Simulation summary

With SevenNet-0 (machine-learned potential), we obtain for PdAuAgIn intermetallic in I4̄m2 (-1.2% biaxial strain in the (100) plane) a mean atomic volume of 18 A^3/atom.

With DFT-LDA, we obtain for InGaAl₂N₄ (indium gallium aluminum nitride) in R3m (-3.6% biaxial strain in the (0001) plane) a mean atomic volume of 11 A^3/atom.

Calculations on CaFeO₂ (calcium iron oxide) in P4/mmm with r2SCAN+rVV10 yield a mean atomic volume of 12 A^3/atom. As measured, it has a volume of 12.69 Å³/atom (diffraction).

Calculations on Ba3Sc2ZrO9 in P-3m1 with HSE06 hybrid DFT yield a mean atomic volume of 15 A^3/atom.

Calculations on Ti₄SnC₂Se in P6̄m2 with MACE-MPA-0 (machine-learned potential) yield a mean atomic volume of 14 A^3/atom.

With HSE06 hybrid DFT, we obtain for CsYSe2 in P-3m1 a mean atomic volume of 33 A^3/atom.

Calculations on Y3Co2Ga in P4/mmm with DFT (PBEsol) yield a mean atomic volume of 19 A^3/atom.

With DFT (PBEsol), we obtain for SrAuGaN (strontium gold gallium nitride) in P4/nmm a mean atomic volume of 19 A^3/atom.